First-principles data

compound, space group, system, functional, remark, result, measured
W₂CuAl₅, "Cmmm, no. 65", "Li_Cu center, (110)-oriented, in-plane biaxial strain of +1.6%, 1 of 4 sites doped", PET-OMat-S (machine-learned potential), -, substitution energy 0.2 eV, -
MgZnO₂, "P3m1, no. 156", "(11-20) face, 9.8 Å slab", r2SCAN meta-GGA, -, ionization potential 6.0 eV, -
ScInN₂, "R-3m, no. 166", "(10-10) face, 4.7 Å slab", DFT (PBE), doubtful: it includes the strain energy of another functional's geometry, surface energy σ 2.3 J/m², -
Si₃C₅, "P-43m, no. 215", "N_Si center, 1 out of 12", revTPSS, -, calculated largest spacing between adjacent energy levels near the Fermi level 1.293 eV; calculated E_LUMO − E_HOMO 0.000 eV, -
BeMgO₂, "P3m1, no. 156", "(11-20) face, 6.1 Å slab", MACE-MPA-0+D3(BJ) (machine-learned potential), -, surface energy σ 1.0 J/m², -
ZrTi₄N₅, "C2/m, no. 12", "(100) face, 8.8 Å slab", DFT (PBEsol), -, average nearest-neighbor distance 1.994 Å; extent of the slab's atomic coordinates along the surface normal 7.549 Å; smallest interatomic separation 1.887 Å, -
MnSeO₄, "Cmcm, no. 63", -, LDA+U, -, net magnetization 0.8 μ_B/atom, -
W2MoN3, P-6m2, "(11-20) surface, 8.5 Å film", r2SCAN meta-GGA, doubtful: it includes the strain energy of another functional's geometry, surface energy σ 1.9 J/m², -
MgCd₄HgSe₃S₃, "Cm, no. 8", -, LAK, doubtful: it includes the strain energy of another functional's geometry, E_form -0.8 eV atom⁻¹, -
Nb3B2, P4/mbm, "(100) surface, 6.2 Å film", DFT (PBEsol), -, vacuum work function 3.9 eV, Nb3B2 (P4/mbm): work function = 3.3 eV (thermionic emission)
Fe₂B, "I4/mcm, no. 140", -, DFT (PBEsol), -, V/N 9 Å³ per atom, volume = 9.24 Å³/atom (diffraction)
Co₂B, "I4/mcm, no. 140", "(101) face, 8.1 Å slab", DFT (PBE), -, surface energy σ 2.7 J/m², -
Zr₄WC₅, "R-3m, no. 166", -, DFT-LDA, -, electronic density of states near the Fermi level (within about 0.4 eV) 0.248 states/eV per atom, -
hexagonal Ag₂O, "P-3m1, no. 164", "V_Ag× center, 27-atom supercell", r2SCAN meta-GGA, -, electronic density of states near the Fermi level (within about 0.4 eV) 0.562 states/eV per atom, -
TiBi₂AlO₆, "R-3, no. 148", -, DFT (PBEsol), doubtful: the cell is unstable against strain in DFT, elastic stiffness coefficient c11 183.3 GPa; elastic stiffness coefficient c12 246.2 GPa; elastic stiffness coefficient c13 104.4 GPa; elastic stiffness coefficient c33 250.6 GPa; elastic stiffness coefficient c44 74.49 GPa, -
CsKCl₂, "P4/mmm, no. 123", -, PET-MAD-S 1.6 (machine-learned potential), -, shear modulus (VRH average) 8.83 GPa; Young's modulus E in the Hill approximation 22.86 GPa; Voigt-Reuss-Hill Poisson ratio ν_VRH 0.294; longitudinal sound speed in the polycrystalline material 3.091 km/s; aggregate shear-wave velocity VS 1.670 km/s; Debye temperature from elastic constants 175.1 K, -
BaZnOS, "Cmcm, no. 63", "Sr_Ba center, 1 out of 8", r2SCAN+D3(BJ)+SOC, doubtful: it includes the strain energy of another functional's geometry, substitution energy 0.2 eV, -
Zr2CN, R-3m, "neutral C vacancy, 28-atom cell, from the pure elements", PET-MAD-S 1.6 (machine-learned potential), -, E_form 1.9 eV, -
SiCO₄, "C222₁, no. 20", -, HSE06 hybrid DFT, -, calculated largest spacing between adjacent energy levels near the Fermi level 8.573 eV; calculated E_LUMO − E_HOMO 8.573 eV, -
Pd8Sn3PbGe4, Cm, -, DFT (PBE), -, E_form -0.4 eV atom⁻¹, -
IrCoSi2, -, "(001) film, about 9 Å thick", MS2, -, vacuum work function 4.7 eV, -
MgZnSe₂, "R3m, no. 160", "(11-20) face, 4.1 Å slab", r2SCAN meta-GGA, -, E_vac − E_CBM 3.1 eV, -
GeSi₅N₈, "I-4, no. 82", "Al_Si center (site 1 of 2), 1 out of 10", GFN1-xTB (tight binding), -, calculated largest spacing between adjacent energy levels near the Fermi level 3.243 eV; calculated E_LUMO − E_HOMO 0.000 eV, -
reidite-type HfSiO₄, -, "(001) face, 7.9 Å slab", RPBE, -, E_vac − E_CBM 2.6 eV, -